Computed values

| Crystal | Space group | Case | measured | Functional | Remark | Result |
|---|---|---|---|---|---|---|
| As2BSc | Cm | (001) plane strained biaxially by +3%, remaining dimensions unchanged | - | DFT-PBE | - | D(E) averaged from about 0.4 eV below to about 0.4 eV above E_F 0.248 states/eV per atom |
| As5In6Sb | Cm | - | - | PET-OMat-S (machine-learned potential) | - | Voigt–Reuss–Hill shear modulus 23.46 GPa; E_VRH 60.05 GPa; Hill-averaged Poisson ratio 0.280; hardness (Vickers, empirical estimate) 3.543 GPa; v_L (polycrystal) 3.794 km/s; v_t (polycrystal) 2.099 km/s |
| Ca8ZnSnO10 | R-3m | - | - | MACE-MPA-0 (machine-learned potential) | - | elastic constant C44 49.95 GPa |
| In3Ga3PAs5 | Pmm2 | - | - | DFT (r2SCAN) | - | ΔH_f -0.40 eV per atom |
| MoO8ReW2 | - | two-dimensional (2D) nanosheet, in-plane strain: -0.75%, biaxial | - | DFT (LDA) | - | work function 5.19 eV |
| PbSi5N8 | I-4 | - | - | PET-MAD-S 1.6 (machine-learned potential) | - | bulk modulus K 241 GPa |
| WSi | P-6m2 | - | - | DFT-PBE | - | lowest ω_opt(Γ) (< 0 if imaginary) 325.8 1/cm |
| cesium copper trichloride | Pm-3m | - | - | PBE+D3 | - | D(E) averaged from about 0.2 eV below to about 0.2 eV above E_F 0.361 states/eV per atom; Voigt–Reuss–Hill shear modulus 18.70 GPa; E_VRH 48.18 GPa; elastic constant C11 54.31 GPa; elastic constant C12 29.71 GPa; elastic constant C44 24.77 GPa |
| CaGaN2Tl | Cm | - | - | DFT-PBEsol | - | ΔH_f -0.30 eV per atom |
| Li2PdAl | F-43m | - | volume = 13.72 Å³/atom (diffraction) | DFT-PBEsol | - | mean atomic volume 13.7 Å³ per atom |
| InO3Sc | C2/m | - | - | hybrid DFT (HSE06) | - | calculated band-gap energy 4.55 eV |
| InO6Sc2Y | R3 | (0001) plane strained biaxially by +1.5%, remaining dimensions unchanged | - | DFT (LDA) | - | CBM effective mass 0.52 mₑ |
| Al2In3N6Sc | Cm | - | - | BLYP | - | hole eff. mass (directional harmonic avg.) 1.209 mₑ |
| As2GaIn2P | Cm | - | - | DFT-PBEsol | - | ΔH_f -0.24 eV per atom |
| arsenic trisulfide | C2/m | - | As2S3 (phase not stated): smallest direct gap = 2.9 eV (single crystal, optical absorption and reflectivity) | hybrid DFT (HSE06) | - | calculated E_g^dir 1.577 eV |
| Sc4YN5 | Immm | - | - | DFT-PBEsol | - | mean atomic volume 11.8 Å³ per atom |
| W5Mo3 | P2 | at 12 GPa | - | EAM (force field) | - | mean atomic volume 15.2 Å³ per atom |
| Cs2Se3 | Cmc21 | - | volume = 37.86 Å³/atom (diffraction) | DFT-PBE | - | mean atomic volume 40.8 Å³ per atom |
| N5Ti3V2 | R-3m | - | - | PET-OMAD-S (machine-learned potential) | - | bulk modulus K 273 GPa |
| Bi3Sb2Te5 | R-3m | - | - | PET-OMAD-S (machine-learned potential) | - | Voigt–Reuss–Hill shear modulus 12.27 GPa; E_VRH 33.83 GPa; elastic constant C11 89.19 GPa; elastic constant C12 43.02 GPa; elastic constant C13 46.33 GPa; elastic constant C33 40.85 GPa |
| NaCl-type neodymium monosulfide | - | -1.2% axial strain in the [001] direction | - | SCAN | - | D(E) averaged from about 0.2 eV below to about 0.2 eV above E_F 1.149 states/eV per atom; average electron speed at the Fermi level 2.481 10⁵ m/s; degree of spin polarisation around E_F 75.45 %; largest on-site spin moment 3.020 μ_B |
| ReS3Se3W2 | - | two-dimensional (2D) nanosheet | - | DFT-PBE | - | total magnetic moment per atom 0.07 Bohr magnetons per atom |
| Ge2NiPd | Pmn2_1 | - | - | PET-OMat-S (machine-learned potential) | without LO-TO splitting | maximum zone-center phonon frequency (no LO-TO splitting) 254 1/cm |
| ordered Si0.5Ge0.5 | Ama2 | +2% axial strain in the [010] direction | Si0.5Ge0.5 (diamond-type random alloy, Fd-3m): highest zone-centre phonon = 490 cm⁻¹ (film, 300 K, Raman scattering) | Tersoff (force field) | without LO-TO splitting | maximum zone-center phonon frequency (no LO-TO splitting) 491 1/cm |
| In3Sb | Pmm2 | - | - | MACE-MPA-0 (machine-learned potential) | - | ΔH_f 0.03 eV per atom |
| CsGaS2-mC16 | C2/c | - | volume = 30.83 Å³/atom (diffraction) | DFT-PBE | - | mean atomic volume 33.1 Å³ per atom |
| AlB2-type zirconium diboride | P6/mmm | - | volume = 10.18 Å³/atom (diffraction) | rev-vdW-DF2 | - | mean atomic volume 10.2 Å³ per atom |
| Co2NiSi6 | I4/mmm | -2% axial strain in the [100] direction | - | BLYP | - | D(E) averaged from about 0.2 eV below to about 0.2 eV above E_F 0.263 states/eV per atom |
| Ag6InSn | P4/mmm | - | - | PET-OMat-S (machine-learned potential) | without LO-TO splitting | maximum zone-center phonon frequency (no LO-TO splitting) 136 1/cm |
| HfNbO4 | R-3m | - | - | DFT-PBE | - | D(E) averaged from about 0.2 eV below to about 0.2 eV above E_F 0.997 states/eV per atom |
| ordered Cd0.5Hg0.25Zn0.25Se | P3m1 | - | - | DFT-PBEsol | doubtful: it includes the strain energy of another functional's geometry | ΔH_f -0.48 eV per atom |
| Li2HgSiTe4 | I-42m | - | - | PBE+D3 | - | mean atomic volume 29.8 Å³ per atom |